DFT results

* hexagonal trilithium phosphide: PBEsol lowest ω_opt(Γ) (< 0 if imaginary) 128.6 cm^-1, κl,avg (300 K) 3.219 W/(m·K), lattice thermal conductivity κ⊥ (normal to c) at 300 K 3.279 W/(m·K), c-axis phonon thermal conductivity κph at T = 300 K 3.100 W/(m·K), average lattice thermal conductivity of the isotopically pure crystal at 300 K 3.239 W/(m·K)
* C (R-3m), at 4 GPa: r²SCAN+rVV10 volume per atom 8.3 Å³ per atom; vs experimental value: C (Fd-3m) at ambient pressure: volume = 5.67 Å³/atom (323 K, diffraction)
* gallium aluminum nitride Ga2AlN3 (I-4m2): optB86b-vdW electron effective mass 0.21 m_0
* Nb (Im-3m), -1% uniaxial strain along [110]: r2SCAN density ρ 8.584 g cm⁻³, average nearest-neighbour interatomic distance 2.842 Å, shortest Nb–neighbor distance in the first coordination shell 2.842 Å, longest Nb bond length in the first coordination shell 2.874 Å, mean ε_trans 0.441 %; vs experimental value: unstrained Nb (Im-3m): density = 8.57 g/cm³ (at STP)
* β-SrCN2 (R-3m), +1.6% biaxial strain in the (0001) plane: PBEsol volume per atom 17.3 Å³ per atom; vs experimental value: unstrained SrCN2 (R-3m): volume = 17.12 Å³/atom (293 K, diffraction)
* hexagonal niobium disilicide: PET-OMAD-S (machine-learned potential) volume per atom 14.4 Å³ per atom; vs experimental value: volume = 14.60 Å³/atom (diffraction)
* ordered Mg0.5Zn0.5Al2O4 (F-43m): rigid-ion Morse (force field) Voigt–Reuss–Hill shear modulus 83.64 GPa, Young's modulus (Voigt–Reuss–Hill average) 222.6 GPa, highest Γ-point phonon frequency of the simulation cell 951.4 cm^-1, ΔE_mix vs. Fd-3m MgAl2O4 and Fd-3m ZnAl2O4 0.031 meV/atom, Poisson's ratio (Hill) 0.331, polycrystalline P-wave velocity 8.946 km s⁻¹
* antifluorite Rb2Se (Fm-3m), +2.4% biaxial strain in the (001) plane, other dimensions held: PBEsol electron effective mass 0.31 m_0
* TiGe (P63/mmc): PBEsol volume per atom 20.9 Å³ per atom
* lutetium hafnium boride Lu2HfB6 (R-3m): PET-OMAD-S (machine-learned potential) transverse wave speed cT in a polycrystalline solid 4.096 km s⁻¹, Debye temperature from elastic constants 616.6 K
* cubic Laves phase Ir2Sr: PBEsol cell length a 7.640 Å, density ρ 14.06 g cm⁻³, average nearest-neighbour interatomic distance 2.857 Å; vs experimental value: a = 7.684 Å (MgCu2 type)
* intermetallic TiNbMo2 (P2/m): LDA computed band gap 0.00 eV
* RuCoGa2 (P4/mmm): PET-OMAD-S (machine-learned potential) (remark: without LO-TO splitting) highest Γ-point phonon frequency 237 cm^-1
* rock-salt calcium monotelluride, at 0.5 GPa: rev-vdW-DF2 directional harmonic mean hole mass ⟨1/mh*⟩⁻¹ 0.314 m_0
* ordered In0.5Ga0.5N (R-3m): PBEsol on HSE06 bands + SOC hole mobility perpendicular to the c axis at 300 K 56.70 cm²/(V s), μh,c (300 K) 106.1 cm²/(V s), hole mobility along the stress direction at 300 K 106.1 cm²/(V s), μp (⊥ stress, avg., 300 K) 56.70 cm²/(V s)
* scandium aluminum nitride ScAl2N3 (I-4m2): PET-OMat-S (machine-learned potential) compression modulus 168 GPa